DFT results

compound & space group & system & measured & theory & result \\
\hline
In2Al5P3As4 & No. 160 & - & - & LC-ωPBE & calculated lowest direct band-gap energy E_dir 6.712 eV \\
LiBaAs & No. 194 & - & - & evGW0@r2SCAN & calculated lowest direct band-gap energy E_dir 1.630 eV \\
CaMg2Bi2 & No. 164 & -0.75% isotropic strain within the (0001) plane & - & HSE06 & calculated lowest direct band-gap energy E_dir 1.183 eV \\
ilmenite-type ZnGeO3 & No. 148 & - & - & HSE06 & calculated lowest direct band-gap energy E_dir 4.635 eV \\
BiGaO2S & No. 99 & - & - & WC & calculated lowest direct band-gap energy E_dir 2.159 eV \\
Sr2NBr & No. 160 & - & - & evGW0@PBEsol & calculated lowest direct band-gap energy E_dir 3.018 eV \\
Al4GeO8 & C2/m & +2% uniaxial strain along [100] & - & LDA & calculated lowest direct band-gap energy E_dir 3.914 eV \\
MgCu2SiS4 & Pmn21 & +1.5% biaxial strain in the (001) plane, other dimensions held & unstrained MgCu2SiS4 (Pmn21): band gap = 3.2 eV (powder, UV/Vis/NIR diffuse reflectance) & r²SCAN & calculated lowest direct band-gap energy E_dir 2.061 eV \\
10H-ZnS & - & -2.4% isotropic strain within the (0001) plane & unstrained ZnS (sphalerite, F-43m): band gap = 3.6 eV (at Γ) & r2SCAN+D3(BJ)-ATM & calculated lowest direct band-gap energy E_dir 2.784 eV \\
Ruddlesden-Popper Ba2ZrO4 & No. 139 & shear strain of +4.5% between the [110] and [001] directions & - & r²SCAN & calculated lowest direct band-gap energy E_dir 3.715 eV \\
Ga4GeSb2Te & No. 121 & - & - & TASK & calculated lowest direct band-gap energy E_dir 0.951 eV \\
MgHfN2 & No. 166 & - & - & MGGAC & calculated lowest direct band-gap energy E_dir 3.052 eV \\
Sr4SnTe5 & No. 139 & -0.75% uniaxial strain parallel to [001] & - & WC & calculated lowest direct band-gap energy E_dir 0.863 eV \\
CdGaAlSSe3 & P1 & +2% biaxial strain in the (001) plane, other dimensions held & - & HSE12 & calculated lowest direct band-gap energy E_dir 3.124 eV; energy relative to the unstrained structure 4.921 meV atom⁻¹; average in-plane normal stress (+ tensile, − compressive) 1.495 GPa \\
ordered KSe0.5S0.5 & No. 186 & - & - & GGA-PBEsol & calculated lowest direct band-gap energy E_dir 1.157 eV \\
MgLu2GeO6 & No. 146 & -2.4% isotropic strain within the (0001) plane & - & revPBE0 & calculated lowest direct band-gap energy E_dir 7.232 eV \\